DFT results

Within HSE06, La3YO6 [Ia-3] is found to have a formation enthalpy of -3.6 eV/atom. Sr5(PO4)3F [P63/m] was studied in r²SCAN, without spin-orbit coupling, over all directions, where its electron band mass equals 0.50 m_e. Within Boltzmann equation in the hybrid HSE06, GdMn<sub>3</sub>V<sub>4</sub>O<sub>12</sub> [Im-3, no. 204] is found to have a fraction of the lattice thermal conductivity due to wave-like tunneling at 300 K with the HSE06 hybrid functional of 18.15 % and a HSE06 average phonon linewidth-to-frequency ratio at 300 K of 2.4 %. ordered Hg<sub>0.25</sub>Zn<sub>0.75</sub>Te [Pmn2<sub>1</sub>, no. 31] was studied in r2SCAN, where its modulus of elasticity in shear equals 21 GPa and its modulus of elasticity equals 56 GPa. Within PBEsol, V<sub>8</sub>Rh [R-3, no. 148] is found to have a ρ<sub>el</sub>-ph (T = 300 K, lowest-resistivity direction) of 19.99 μΩ·cm, an electrical resistivity anisotropy ratio (max/min) of 1.10, a phonon-limited electrical resistivity at 77 K from the Ziman formula of 2.04 μΩ·cm, a temperature coefficient of resistivity (TCR) due to electron-phonon scattering at 300 K of 0.392 % per K, an electron momentum relaxation time at 300 K (Drude model) of 8.5 fs and a Drude plasma frequency ω<sub>p</sub> from PBEsol of 5.29 eV. Within a fit to the RPA's screening (on r²SCAN's bands), monoclinic GaAlO<sub>3</sub> [C2/m, no. 12] is found to have a screening parameter μ of 1.47 Å⁻¹. Sc<sub>2</sub>BiSe [R-3m, no. 166] was studied in r2SCAN, where its formation enthalpy equals -1.3 eV/atom. Within r2SCAN, the (112) surface plane of Sc<sub>4</sub>PtGa<sub>3</sub> [Pmm2, no. 25] is found to have a surface formation energy of 1.4 J/m². Zr<sub>2</sub>BS MAX phase was studied in G0W0 from r²SCAN, where its hot-electron lifetime at 2 eV (G0W0) equals 8.4 fs, its electron inelastic mean free path λ at 2 eV in the G0W0 approximation equals 4.7 nm, its electron inelastic mean free path λ at 5 eV in the G0W0 approximation equals 0.8 nm, its G0W0 hole lifetime at 2 eV equals 5.6 fs and its G0W0 hole inelastic mean free path at 2 eV equals 1.3 nm. Within r²SCAN+rVV10, Ge<sub>2</sub>AsTe<sub>3</sub> [Immm, no. 71] is found to have a mass per unit volume of 6.51 g/cm^3, a formation energy with respect to competing phases of 109 meV per atom, a cohesive energy of 3.04 eV/atom and a D(E<sub>F</sub>) of 0.52 per eV per atom. Within r²SCAN+U, at 300 K with vibrations, zircon-type HoCrO<sub>4</sub> is found to have an atomic volume at 300 K with phonon contributions (r2SCAN+U) of 13.04 Å³/atom. Measurements on it find a volume of 13.21 Å³/atom (diffraction). Within r²SCAN, at 300 K with vibrations, YNiSi<sub>3</sub> [Cmmm, no. 65] is found to have a V(300 K) from r2SCAN with phonon contributions of 16.42 Å³/atom. Measurements on YNiSi3 (Amm2) find a volume of 16.59 Å³/atom (diffraction). ScAlCO [P63mc] was studied in r2SCAN, where its a-axis lattice thermal conductivity at 300 K (r2SCAN, phonon BTE) equals 27.77 W/mK, its κ<sub>L</sub> along b at 300 K (r2SCAN, phonon BTE) equals 27.77 W/mK, its κ<sub>L</sub> along c at 300 K (r2SCAN-BTE) equals 23.81 W/mK, its r2SCAN BTE mean free path Λ<sub>50</sub> at 50% thermal conductivity accumulation at 300 K equals 55.6 nm, its average LTC at 300 K excluding isotope scattering, from r2SCAN Boltzmann transport calculations equals 26.47 W/mK and its four-phonon scattering rate of heat-carrying phonons normalized to their total rate at 300 K (Boltzmann equation, r2SCAN functional) equals 3.3 %. Within r2SCAN, Ca3Nb2O8 [I41/a] (remark: without LO-TO splitting) is found to have a highest optical phonon frequency at Γ of 822 1/cm. Within evGW0, Ti<sub>9</sub>SnO<sub>20</sub> [C2/m, no. 12] is found to have a theoretical E<sub>gap</sub> of 3.9 eV. The (100) surface plane of double perovskite Sr<sub>2</sub>NiUO<sub>6</sub> was studied in r²SCAN+U, where its surface formation energy equals 1.1 J/m². ordered Cd<sub>0.5</sub>Zn<sub>0.5</sub>Te [I-42d, no. 122] was studied in evGW0, where its theoretical E<sub>gap</sub> equals 2.1 eV. Within r²SCAN+rVV10, HgGa<sub>4</sub>As<sub>4</sub>Se [R3m, no. 160] is found to have an incompressibility of 70 GPa. ScPt<sub>8</sub>P<sub>2</sub> [C2/m, no. 12] was studied in r2SCAN, where its formation enthalpy equals -0.6 eV/atom. LiNbO3-type FeScO<sub>3</sub> was studied in PBEsol+DMFT at 600 K with no U on the anions, where its threshold energy hν for an absorption coefficient of 5 per μm (insulator, DMFT) equals 3.2 eV, its α<sub>DMFT</sub>(λ = 633 nm) equals 0.0 per μm, its R(633 nm) from DMFT equals 14 %, its E<sub>g</sub> (paramagnetic, DMFT optics) equals 2.7 eV and its solar-weighted absorptance of a 200 nm layer from dynamical mean-field theory equals 6 %. Within r2SCAN, the (211) surface plane of Ta<sub>4</sub>BeAl [P4/mcc, no. 124] is found to have a surface formation energy of 2.9 J/m². Within HSE06+D3, Zn<sub>3</sub>WN<sub>4</sub> [Pmn2<sub>1</sub>, no. 31] is found to have an average volume per atom of 12 Å³/atom. Within r2SCAN, ScRu2B3 [Cmcm] is found to have an incompressibility of 258 GPa. Within r2SCAN, ordered MgSn<sub>0.5</sub>Ge<sub>0.5</sub>N<sub>2</sub> [Pmn2<sub>1</sub>, no. 31] is found to have a total magnetic moment per atom of 0.0 μB per atom. CaNi(CO<sub>3</sub>)<sub>2</sub> [R-3, no. 148] was studied in r²SCAN+U, where its average volume per atom equals 11 Å³/atom. Sb<sub>16</sub>Se<sub>3</sub> [R-3m, no. 166] was studied in r²SCAN+rVV10, where its mass per unit volume equals 6.42 g/cm^3, its formation energy with respect to competing phases equals 13 meV per atom, its cohesive energy equals 2.84 eV/atom and its D(E<sub>F</sub>) equals 0.10 per eV per atom. K<sub>2</sub>CuF<sub>4</sub> [Cmce, no. 64] was studied in r²SCAN+U (remark: the magnetic order is undecided), where its total magnetic moment per atom equals 0.1 μB per atom. FeTa<sub>2</sub>O<sub>6</sub> [P4<sub>2</sub>/mnm, no. 136] was studied in r2SCAN (remark: without scattering by spins), where its a-axis lattice thermal conductivity at 300 K (r2SCAN, phonon BTE) equals 5.97 W/mK, its κ<sub>L</sub> along b at 300 K (r2SCAN, phonon BTE) equals 5.97 W/mK, its κ<sub>L</sub> along c at 300 K (r2SCAN-BTE) equals 5.25 W/mK, its average LTC at 300 K excluding isotope scattering, from r2SCAN Boltzmann transport calculations equals 5.74 W/mK and its largest principal value of the r2SCAN BTE lattice thermal conductivity tensor at 300 K equals 5.97 W/mK. NdRhGe<sub>3</sub> [I4mm, no. 107] was studied in r²SCAN with the coupling to phonons, where its electronic specific heat coefficient γ calculated with r2SCAN equals 5.21 mJ/(mol K²). Within r2SCAN, Fe8Al2Si [R-3m] is found to have a largest atom-resolved magnetic moment of 2.65 μB, a magnetization of 1.68 T, an absolute spin polarisation at the Fermi level of 42 % and an energy advantage of parallel spin alignment over the best alternative arrangement of 28 meV per magnetic atom. Within r2SCAN, Cr4ZnGaC2 [P-6m2] is found to have a mass per unit volume of 6.38 g/cm^3, a formation energy with respect to competing phases of 39 meV per atom, a cohesive energy of 4.22 eV/atom and a D(E<sub>F</sub>) of 0.30 per eV per atom. Within HSE06, TlSc<sub>3</sub>N<sub>2</sub> [P6<sub>3</sub>/mmc, no. 194] is found to have a theoretical E<sub>gap</sub> of 0.0 eV.